Simulation summary

low cristobalite (silica); DFT (PBEsol); stiffness matrix element C44 70.58 GPa; vs experiment: C44 67.2 GPa (Brillouin scattering)
Sn₃SSeTe(112̄0) slab (#156), t_film = 8.5 Å; DFT (r2SCAN); E_vac − E_CBM 3.7 eV
BiSi₂NbO₈ (#119); DFT (PBE); formation energy from the elements -2.2 eV per atom
CdCoAs (#129); MACE-MPA-0 (machine-learned potential); bulk modulus B0 94 GPa
Mo₂S₃Se (#187), substitutional Nb on the Mo site (Nb_{Mo}) (site 1 of 3), 1 of 12 replaced; PBE+D3(BJ) (remark: doubtful); total spin magnetic moment of the cell 0.188 μ_B; maximum local spin moment 0.040 μ_B
SnPbO₂ (#129), two-dimensional (2D) nanosheet, 2 ML; PBE0@PBE; valence band maximum below the vacuum level 4.2 eV
TlCsF₃ (#225); PET-MAD-S 1.6 (machine-learned potential); formation energy from the elements -2.5 eV per atom
InBAs₂(112̄0) slab (#156), t_film = 5.6 Å; DFT (PBEsol); electron work function 4.9 eV
AgBaO₂, (001)-oriented film, thickness: approx. 9 Å, indexing: ordered cell, substitution: K for outermost Ba; PBE+D3(BJ); computed bandgap 0.0 eV
SnSi3 (P3m1), (11-20) surface, 4.1 Å film, hydrogen-capped; HSE03; computed minimum vertical band gap 3.600 eV
3C-silicon carbide(110) slab (#216), 12.3 Å layer with hydrogen surface passivation; PBEsol+D3; computed minimum vertical band gap 1.748 eV; vs experiment: bulk SiC (cubic, F-43m): smallest direct gap 6.0 eV (300 K)
AlGaInSb₃ (#44); DFT (PBE); computed largest energy gap near the Fermi level 0.258 eV; computed energy separation between the highest filled and lowest empty states 0.258 eV
TaS₂ (tantalum disulfide) (#166), two-dimensional (2D) nanosheet, 1L nanosheet; MS2; density of states N(E) averaged over approximately EF ± 0.2 eV 0.473 states/eV per atom
Pb₂SeTe(001) slab (#2), t_film = 21.8 Å; HSE06@PBE; computed bandgap 0.9 eV; vs experiment: bulk PbSe0.5Te0.5 (alloy, Fm-3m): band gap 0.3 eV (300 K, optical gap)
PbSi2Ge3 (P3m1), (11-20) surface, 6.2 Å film; DFT (PBE); density of states N(E) averaged over approximately EF ± 0.2 eV 0.376 states/eV per atom
LiBeAs (P4/nmm), (001) surface, 18.2 Å film; PBE0@PBE; valence band maximum below the vacuum level 3.8 eV
Al₂SeS (#160); DFT (LDA); V/N 22 Å^3/atom
ScBiAl2O6 (R3); DFT (PBEsol); mean high-frequency relative permittivity 5.341; static refractive index n(0) averaged over directions 2.311; extraordinary minus ordinary refractive index -0.016
InNiTh (#189); DFT (r2SCAN); density of states N(E) averaged over approximately EF ± 0.2 eV 0.508 states/eV per atom
Ti3F6Br4Cl2 (C2/m); optB88-vdW; electron effective mass m* 1.47 m0
InScYN₃(010) slab (#44), t_film = 9.4 Å; HSE03; E_vac − E_CBM 2.1 eV
CdPtY (#107); DFT (PBEsol); Debye temperature derived from elastic moduli 217.4 K
Ta3NbO10 (Pm), neutral O vacancy (site 3 of 10), 28-atom cell, from the pure elements; MACE-MPA-0 (machine-learned potential) (remark: doubtful: it relaxed to a cell whose proportions differ from the given one's by over 8%); formation energy E_f 5.0 eV
NiIr (P4/mmm); MACE-MPA-0 (machine-learned potential); V/N 13 Å^3/atom